DFT results

Q: What does GFN1-xTB (tight binding) give for AlGa3P2As2 (Cm)?
A: The highest phonon frequency at q = 0 for the cell used in the calculation is 380.6 cm-1.

Task: estimate the HSE result for Sn4Ga3InPd4 (P-43m).
Answer: theoretical VBM–CBM gap 0.00 eV

Q: What does r²SCAN give for GeSSe (I2_12_12_1)?
A: The Debye temperature Θ_D from the average sound velocity is 217.4 K.

Task: estimate the GGA-PBEsol result for PtTa (Pmma) (+2% uniaxial strain along [001], other dimensions held).
Answer: lowest zone-center optical phonon frequency (negative if imaginary) 63.40 cm-1

When GeO2 (P3121) is measured, the refractive index is 1.735 (quartz) and the size of the birefringence is 0.04 (hexagonal). When GeO2 (P42/mnm) is measured, the electronic permittivity is 4.1 (in the basal plane).
Task: estimate the r²SCAN result for hexagonal GeO2.
Answer: lowest zone-center optical phonon frequency (negative if imaginary) 121.3 cm-1, relative permittivity ε_r (electronic contribution, averaged over directions) 2.949, n_∞ (orientational average) 1.717 and birefringence (n_e − n_o) 0.028

Q: What does r2SCAN+SOC give for CoGe2 (Cmce) (+1.5% biaxial strain in the (001) plane, other dimensions held)?
A: The density of states within about 0.4 eV of the Fermi energy is 0.423 states/eV per atom.

Task: estimate the vdW-DF2 result for KTlH2I4 (I422).
Answer: atomic volume 37.3 Å³/atom

Measurements on SiC (F-43m) find a band gap of 2.4 eV (3C, 300 K).
Task: estimate the HSE12s result for 3C-SiC (F-43m).
Answer: theoretical VBM–CBM gap 2.25 eV

Q: What does sX-LDA give for PbPt3Ti3Si2 (Imm2)?
A: The theoretical lowest direct bandgap is 1.039 eV.

Q: What does rigid-ion Morse (force field) give for Ni4SnSiO8 (F-43m) (remark: without LO-TO splitting)?
A: The highest-frequency Γ mode without LO–TO splitting is 917 cm-1.

Task: estimate the HSE result for Zn2Sb (P6_3/mmc).
Answer: theoretical VBM–CBM gap 0.00 eV

Task: estimate the PBE0 result for Al2In3P3As2 (R3m).
Answer: lowest zone-center optical phonon frequency (negative if imaginary) 40.86 cm-1

Q: What does GGA-PBEsol give for Al3InSb2As2 (P3m1)?
A: The bulk elastic modulus is 56 GPa.

Task: estimate the optB88-vdW result for Al4AuPt5Ca2 (Cmmm) (+1.5% uniaxial strain along [001]).
Answer: atomic volume 18.4 Å³/atom

Q: What does SevenNet-0 (machine-learned potential) give for SrMgAu2In2 (P-3m1)?
A: The bulk elastic modulus is 50 GPa.

Task: estimate the PET-OMAD-S (machine-learned potential) result for Mg2CaSb2 (P-3m1) (at 6 GPa).
Answer: G_Hill 33.19 GPa, VRH Young's modulus 84.85 GPa, C11 110.1 GPa, C12 47.30 GPa, C13 43.09 GPa and C33 90.37 GPa

Task: estimate the r2SCAN+rVV10 result for NiO2F2 (P-1).
Answer: lowest zone-center optical phonon frequency (negative if imaginary) 162.8 cm-1

Task: estimate the r²SCAN result for ZnMg5O6 (P-6m2) (at 4 GPa).
Answer: mean phonon thermal conductivity κ_ph at a temperature of 300 K 35.23 W/m·K, lattice contribution to the thermal conductivity normal to the c axis at 300 K 33.87 W/m·K, c-axis phonon thermal conductivity κ_ph at T = 300 K 37.97 W/m·K and average lattice thermal conductivity of the isotopically pure crystal at 300 K 37.02 W/m·K

As measured, CdTe (F-43m) has a band gap of 1.47 eV (direct).
Task: estimate the HSE result for zinc-blende CdTe (F-43m).
Answer: theoretical lowest direct bandgap 1.519 eV

Task: estimate the GGA-PBEsol result for Nb4InB2P (P-6m2).
Answer: atomic volume 15.0 Å³/atom

Task: estimate the r²SCAN result for Al2Nb (Cmmm).
Answer: lowest zone-center optical phonon frequency (negative if imaginary) 180.6 cm-1

Q: What does r²SCAN give for AgYSr2S4 (P2/m)?
A: The ΔH_f is -1.97 eV/atom.

Q: What does r²SCAN give for AlZn4 (Cmmm)?
A: The atomic volume is 16.2 Å³/atom.

Q: What does MACE-MPA-0 (machine-learned potential) give for NbRb3O4 (I4/mmm)?
A: The lowest zone-center optical phonon frequency (negative if imaginary) is -500.8 cm-1.

Q: What does r²SCAN give for Cu3Al (Cmmm) (on the lattice of NiCu3)?
A: The mean nearest-neighbor separation is 2.500 Å and the average of the 12 shortest interatomic distances from the Al site is 2.506 Å.

Task: estimate the PET-OMat-S (machine-learned potential) result for Al2Cu3Ti (P4/mmm).
Answer: G_Hill 50.87 GPa, VRH Young's modulus 134.3 GPa, C11 147.8 GPa, C12 116.9 GPa, C13 107.0 GPa and C33 163.6 GPa

Task: estimate the TM result for HgMn3Te4 (Pm) (remark: not the ground state; doubtful: it includes the strain energy of another functional's geometry).
Answer: ΔH_f -0.02 eV/atom

Task: estimate the GGA-PBEsol result for TaSb2N3 (P4/mmm).
Answer: atomic volume 14.3 Å³/atom

Q: What does HSE give for AlMg3 (Fm-3m) (remark: without LO-TO splitting)?
A: The highest-frequency Γ mode without LO–TO splitting is 254 cm-1.

Q: What does GGA-PBEsol give for Cr3Mo2WB6 (C2) (remark: without LO-TO splitting)?
A: The highest-frequency Γ mode without LO–TO splitting is 795 cm-1.

Q: What does r²SCAN give for CuAu (R-3m)?
A: The v_t (polycrystal) is 1.462 km/s and the Debye temperature Θ_D from the average sound velocity is 200.4 K.

Task: estimate the PBEsol+SOC result for VCu3 (I4/mmm) (on the lattice of VNi3).
Answer: density of states within about 0.2 eV of the Fermi energy 1.061 states/eV per atom, largest atomic spin magnetic moment 0.860 μB and largest orbital moment magnitude on any atom 0.002 μB